When L12 LuPt₃ is calculated with RPBE, the a-axis length is 4.115 Å. In experiments on it, a = 4.027 Å (diffraction).

We ran r2SCAN with a full core hole on an O atom (neighbours Ga at 1.84 Å (which has 4 O), Ga at 1.86 Å (4 O), Ga at 1.94 Å (5 O)) in amorphous In-Ga-Zn oxide (In:Ga:Zn = 4:2:3) (defect-free, quenched sample 4, 1 eV broadening, energy scale calibrated to ZnO's measured peak) (remark: not checked against measurements; a learned potential made the glass) and found that its O K-edge absorption intensity at the top of peak 1 of 2 (as a cross section) is 1.23 Mb and its O K-edge XAS intensity at the top of peak 2 of 2 (as a cross section) is 0.67 Mb.

We ran r2SCAN on an O atom (bonded to 3 Ga; 3.79 Å from the defect) at interstitial H (charge -1; as a hydroxyl; nearest metals Ga at 2.4 Å, In at 2.7 Å, In at 2.8 Å, Zn at 3.0 Å and In at 3.0 Å) in non-crystalline In–Ga–Zn oxide with [In]:[Ga]:[Zn] = 1:1:2 (remark: such values missed their lab check; a learned potential made the glass; it may ionize in a larger cell; metals trap two of the electrons, and in HSE06 such forms are almost never as stable as charge +1; includes a lasting rearrangement of the glass) and found that its nuclear quadrupole coupling constant C_Q of ¹⁷O is 5.69 MHz and its asymmetry parameter of the nuclear quadrupole interaction is 0.34.

When C at the Σ13 (320)[001] symmetric tilt grain boundary in fcc Cu (1.45 solute atoms per nm²) is calculated with RPBE (remark: the same calculation in r2SCAN missed its lab check), the segregation energy at the most favorable segregation site, referenced to the lowest-energy bulk Cu site (negative means segregation is favorable) is -0.50 eV.

When the gas-phase dissociative ionization e⁻ + SnF3I → SnF3 + I⁺ + 2 e⁻ is calculated with r2SCAN-D4//ωB97X-D3(BJ) (remark: not checked against measurements), the thermodynamic threshold (T = 0 K) is 12.80 eV.

When atomic H adsorbed on Si(110), with one H on each top Si atom (coverage 0.80 per nm², reacted: H2 (with H from the surface, unbound)) is calculated with rev-vdW-DF2//r2SCAN+rVV10 (remark: not checked against measurements; other products may be lower), the adsorption energy of the reacted state relative to the gas-phase molecule (negative if exothermic) is -1.34 eV.

When V_O near the interface of m-HfO₂ (001) over amorphous SiO₂ (site bonded to 4 Hf atoms, 2.5 Å on the monoclinic HfO₂ side of interface 1) is calculated with HSE06 (remark: one site in one model), the net spin polarization N↑ − N↓ in charge state +2 is 0.00 Bohr magnetons and the d(Hf–Hf), shortest across the vacancy in the +2 charge state is 3.69 Å.

When gaseous TeHPh (name: hydrido(phenyl)tellurium) is calculated with ωB97X-D3(BJ), the E_ZPE is 2.670 eV.

When a free-standing (010) film of 8 cation layers cut from monoclinic (P21/c) ZrO2 (bare) is calculated with r2SCAN+rVV10 (remark: not checked against measurements), the ⟨dM–O⟩ for surface μ_2-O is 1.99 Å, the average Bader charge on surface O atoms bonded to 2 cations is -1.24 e, the ⟨dM–O⟩ for surface μ_4-O is 2.24 Å and the average Bader charge on surface O atoms bonded to 4 cations is -1.38 e.

When a 3-layer stack of H-MoTe2 in AbA BcB AbA stacking (site letters run upward through the stack, cations lowercase and anions uppercase) is calculated with LDA (remark: not checked against measurements), the mean electrostatic potential at the atomic positions in layer 2 referenced to that in layer 1 (bottom layer counted first) is -48.3 mV and the mean electrostatic potential at the atomic positions in layer 3 referenced to that in layer 2 (bottom layer counted first) is 48.3 mV.

We ran PBEsol ΔSCF on r2SCAN geometries on an O atom (bonded to 3 Hf at 2.13 to 2.25 Å and 1 Ti at 2.31 Å; 2.4 Å into the amorphous HfO2 from the electrode's outer plane) in a stack of amorphous HfO₂ film with Ti₃AlC(001) top and bottom electrodes (remark: atoms' shifts narrowly missed their lab check; one small model of the interface; the stack's own moments are left out; the shift's zero is unsure by a few tenths of an eV) and found that its O 1s core-level shift with respect to the mean binding energy in a-HfO₂ 3–5.5 Å from the metal is -0.03 eV, its initial-state contribution to the O 1s core-level shift relative to the mean line in the amorphous HfO₂ at 3 to 5.5 Å from the metal is 0.44 eV and its final-state contribution to the O 1s core-level shift relative to the mean line in amorphous HfO₂ 3 to 5.5 Å from the metal is -0.47 eV.

We ran r2SCAN on amorphous InGaZnO₄ (quenching rate = 3 K/ps) with one O atom replaced by Cl (charge +1, as a chloride ion, with Cl bonded to In at 2.47 Å, Zn at 2.49 Å) (remark: a learned potential made the glass) and found that its largest harmonic vibrational wavenumber with only the defect atoms free to move is 286 1/cm and its Bader charge on that Cl atom is -0.65 e.

When the gas-phase ion-pair formation e⁻ + ZnCl(OPh) → ZnCl⁻ + OPh⁺ + e⁻ is calculated with r2SCAN-D4//ωB97X-D3(BJ) (remark: not checked against measurements), the thermodynamic threshold (T = 0 K) is 9.46 eV.

We ran ωB97M-V//ωB97X-D3(BJ) on gaseous CF3CF2CHCH (remark: not checked against measurements) and found that its adiabatic ionization potential with rearrangement of the cation is 8.30 eV.

When a neutral Zn atom interacting with a neutral Te atom in vacuum (sign convention: + for a positive Te end, state: lowest found) is calculated with scalar-relativistic r2SCAN, the net electric dipole at a pair distance of 2.2 Å is -3.93 D and the net electric dipole at a pair distance of 2.4 Å is -4.26 D.

When an O atom (bonded to 2 In and 2 Zn; 3.77 Å from the defect) at an O vacancy holding one H (charge +1; as H on metal; the missing O was bonded to 1 Ga and 2 Zn; nearest metals Ga at 1.8 Å, Zn at 2.0 Å, Zn at 2.3 Å, Zn at 2.9 Å and Zn at 3.2 Å) in amorphous In-Ga-Zn oxide (In:Ga:Zn = 5:1:3) is calculated with HSE06 on r2SCAN geometries (remark: such values missed their lab check; a learned potential made the glass), the nuclear quadrupole coupling constant C_Q of ¹⁷O is 1.10 MHz.

When cation-codoped polar orthorhombic ZrO₂ containing Ca (3.12% of cation sites) and Mo (3.12% of cation sites) (stress-free, Zr₃₀CaMoO₆₄ SQS supercell, one configuration) is calculated with r2SCAN (remark: not checked against measurements), the K_VRH is 172 GPa and the GH is 98 GPa.

When Sn incorporated on the Si sublattice adjacent to a native O interstitial in alpha-quartz SiO₂ [P3₂21, trigonal] (charge +2, spin 1, about C1 symmetry, nucleus: O with 2 Si at 1.61 to 1.62 Å, 2.59 Å from the atom with the most spin) is calculated with HSE06, the ¹⁷O isotropic hyperfine coupling constant is -0.89 MHz, the ¹⁷O axial hyperfine parameter b with A∥ = a + 2b is -1.22 MHz, the CQ(¹⁷O) is -5.45 MHz, the nuclear quadrupole coupling asymmetry η is 0.14, the local spin population from Voronoi analysis is 0.010 electrons and the p-projected spin magnetization within the atom's PAW sphere is 0.008 electrons.

When a C atom (in C4H10AlO; bonded to 3 H and C; one of 2 alike) of reacted AlMe2(OiPr) (split into C4H10AlO (on Ru) and CH3 (on Ru)) on pristine ruthenium (0001) substrate (0.99 nm⁻² coverage) is calculated with r2SCAN ΔSCF on r2SCAN+rVV10 geometries (remark: not checked against measurements; other products may be lower), the initial-state part of the C 1s shift (relative to C bonded to 3 H and C in gaseous AlMe2(OiPr), after adding the adsorbate-free surface's work function) is 1.35 eV.

We ran rev-vdW-DF2//r2SCAN+rVV10 on the reaction Mo(cht)(CO)3 → C10H7MoO3* + H* (by C-H scission; Mo(cht)(CO)3 = tricarbonyl(cycloheptatriene)molybdenum) on clean (001) surface of C54-type TiSi₂ (slab cell with a surface area of 1.57 nm²) (remark: r2SCAN+rVV10 missed its lab check on barriers; a lower path may exist; a lower, reacted state exists; includes a rearrangement of the surface; other bonds change too; the adsorbed molecule has a nearly broken bond; the slab has a lower form) and found that its ΔE‡ (from the adsorbed state) is 1.09 eV.

When an O atom (bonded to H and S; donating an H bond to O) of intact adsorbed MeSO3H on amorphous Al2O3 with 7.2 OH per nm² (coverage 0.90 per nm²) is calculated with r2SCAN+rVV10 (remark: one small patch, and a learned potential made the glass; the surface is metastable, as it has a lower form; at best metastable, as a reacted form is lower), the internuclear distance of the oxygen-hydrogen bond is 1.08 Å, the internuclear distance of the oxygen-sulfur bond is 1.53 Å, the r(H···O) as hydrogen-bond donor is 1.37 Å and the vertical position with respect to the top non-H surface atom prior to adsorption is 0.9 Å.

We ran r2SCAN+rVV10 on monoclinic (P21/c) Hf0.5Zr0.5O2 with Ga on 6.25% of the cation sites and Ta on 6.25% of the cation sites (stress-free, one quasi-random Hf14Zr14Ga2Ta2O64 cell) and found that its mean Z* of Ga is 3.67 e, its mean Z* of Hf is 5.18 e, its mean Z* of Zr is 5.26 e, its mean Z* of Ta is 6.29 e and its mean Z* of O is -2.59 e.

When the reaction O-H* + TaCl5 → O-TaCl4* + HCl (first ligand exchange) on hydroxylated monoclinic HfO2(001), with 7.6 bridging OH per nm² (1.06 nm² cell) is calculated with transition-state theory on ωB97M-V//r2SCAN+rVV10 (remark: r2SCAN+rVV10 missed its lab check on barriers; a lower path may exist), the log10 of the rate constant in s⁻¹ from the adsorbed state at 100 °C is 3.0, the log10 of the rate constant in s⁻¹ from the adsorbed state at 200 °C is 5.0, the log10 of the rate constant in s⁻¹ from the adsorbed state at 300 °C is 6.4 and the log10 of the rate constant in s⁻¹ from the adsorbed state at 400 °C is 7.3.

We ran B2GP-PLYP-D3(BJ)//ωB97X-D3(BJ) on gaseous Mo(cod)⁻ (doublet, anion of: (1,5-cyclooctadiene)molybdenum) (remark: a ground state's spin is unsure) and found that its change in electronic energy from doublet to quartet is -0.02 eV.